crystal  space group  system  theory  remark  result  observed
NiO  R-3m  +2.4% uniaxial strain along [0001], other dimensions held  revPBE  -  magnetic moment per atom 0.00 μB/atom  -
SbI3  P63  -1.2% uniaxial strain along [11-20]  DFT (LDA)  doubtful  theoretical band gap 1.07 eV  unstrained SbI3 (R-3): band gap = 2.2 eV
ScTaGa2As2  F222  -  DFT-PBE  -  DOS within ~0.2 eV of E$_F$ 0.388 states/eV per atom  -
ordered Ga$_{0.5}$Al$_{0.5}$P  #115  biaxially strained by -2.4% in the (100) plane, cell otherwise fixed  r²SCAN+D3(BJ)  -  average electron effective mass 0.39 m_e  -
ordered Mg$_{0.5}$Zn$_{0.5}$O  #164  uniaxially strained by -1.2% along [11$\bar{2}$0]  DFT-r2SCAN  -  theoretical minimum direct band gap 2.608 eV  Mg0.5Zn0.5O (alloy, P63mc): band gap = 4.5 eV (film)
KBa2PCl2  P-6m2  -  PET-OMat-S (machine-learned potential)  -  lowest optical phonon frequency at Γ (imaginary shown as negative) 43.34 1/cm  -
CaMgNH  #5  -  DFT-r2SCAN  -  hole effective mass m$_h$* harmonically averaged over directions 1.178 m_e; total energy with respect to the I$\bar{4}$m2-ordered phase -92.25 meV atom⁻¹  -
CoNi6Cu  P4/mmm  +0.8% uniaxial strain along [001]  EAM (force field)  -  strain energy 0.285 meV atom⁻¹; tension-positive uniaxial stress 1.045 GPa  -